Simulation summary

* tetragonal tin nitride (space group I4$_{1}$/amd): PBE lattice parameter a 6.464 Å, cell length c 9.137 Å
* trigonal Si$_{6}$GeSn$_{5}$ (space group P3m1), Sb-on-Sn substitution (site 5 of 5), on 1 of 15 sublattice sites: PBE lattice parameter a 4.226 Å, cell length c 20.89 Å, ⟨d$_{NN}$⟩ (dopant site, 4-fold coordination) 2.715 Å, change in average atomic volume 0.518 %
* monoclinic ordered In$_{0.5}$Ga$_{0.5}$N (space group Cm): r²SCAN lattice parameter a 12.46 Å, lattice constant b 3.346 Å, cell length c 7.959 Å
* ZrCu5 (space group F-43m): PBEsol lattice parameter a 6.797 Å; vs experiment: a = 6.87 Å
* InAlO3 (space group R32): PBE lattice parameter a 5.240 Å, cell length c 13.76 Å, density 5.777 g/cm^3, average nearest-neighbour interatomic distance 1.991 Å, average distance between Al and its 6 nearest neighbours 1.972 Å
* Ti5C2N3 (space group R-3m), B substituting for C, 16.7% B: PBEsol lattice parameter a 3.006 Å, cell length c 36.86 Å, ⟨d$_{NN}$⟩ (dopant site, 6-fold coordination) 2.158 Å, change in average atomic volume 0.743 %
* antifluorite potassium selenide: PBE lattice parameter a 7.724 Å, density 2.265 g/cm^3, average nearest-neighbour interatomic distance 3.345 Å, average distance between K and its 4 nearest neighbours 3.345 Å; vs experiment: a = 7.692 Å (antifluorite), density 2.251 g/cm³ (C1 type)
* hexagonal TaSiC$_{2}$ (space group P6$_{3}$mc): PBEsol lattice parameter a 3.190 Å, cell length c 11.05 Å
* zinc-blende ZnS (space group F-43m): PBE lattice parameter a 5.445 Å, density 4.010 g/cm^3, average nearest-neighbour interatomic distance 2.358 Å, average distance between S and its 4 nearest neighbours 2.358 Å; vs experiment: a = 5.4 Å (sphalerite 3C, cubic cell), density 4.1 g/cm³ (zinc blende, average for mineral)
* tetragonal SnCuO$_{2}$ (space group P4mm), Au-on-Cu substitution, on 1 of 8 sublattice sites: PBE+D3(BJ) lattice parameter a 3.886 Å, cell length c 4.093 Å, ⟨d$_{NN}$⟩ (dopant site, 4-fold coordination) 2.059 Å, change in average atomic volume 2.691 %
* monoclinic PdPt$_{3}$Ge$_{2}$Si$_{2}$ (space group Pm), Ga-on-Si substitution (8-fold site), on 1 of 8 sublattice sites: PBEsol lattice parameter a 5.689 Å, lattice constant b 3.601 Å, cell length c 6.051 Å, ⟨d$_{NN}$⟩ (dopant site, 8-fold coordination) 2.661 Å, change in average atomic volume 0.162 %
* rhombohedral ordered Ge$_{0.9}$Si$_{0.1}$ (space group R3m), In-on-Ge substitution (site 4 of 9), on 1 of 36 sublattice sites: LDA lattice parameter a 3.966 Å, cell length c 48.72 Å, ⟨d$_{NN}$⟩ (dopant site, 4-fold coordination) 2.529 Å, change in average atomic volume 1.112 %
* trigonal TaZrTe$_{4}$ (space group P$\bar{3}$m1): rev-vdW-DF2 lattice parameter a 3.798 Å, cell length c 13.48 Å
* tetragonal Ga$_{2}$S$_{2}$Te (space group I4$_{1}$md): PBE lattice parameter a 7.228 Å, cell length c 10.36 Å, density 4.066 g/cm^3, average nearest-neighbour interatomic distance 2.377 Å, minimum distance between any two atoms 2.325 Å
* tetragonal Ta$_{5}$Ge$_{3}$ (space group I4/mcm), As-on-Ge substitution (10-fold site), 16.7% As substitution: r²SCAN lattice parameter a 6.626 Å, cell length c 12.03 Å, ⟨d$_{NN}$⟩ (dopant site, 10-fold coordination) 2.799 Å, change in average atomic volume -0.145 %
* monoclinic ordered MoS$_{0.75}$Se$_{1.25}$ (space group Pm), As-on-Se substitution (site 2 of 5), 20% As substitution: PBE+D3(BJ) lattice parameter a 5.604 Å, lattice constant b 3.219 Å, cell length c 12.31 Å, ⟨d$_{NN}$⟩ (dopant site, 3-fold coordination) 2.544 Å, change in average atomic volume -1.773 %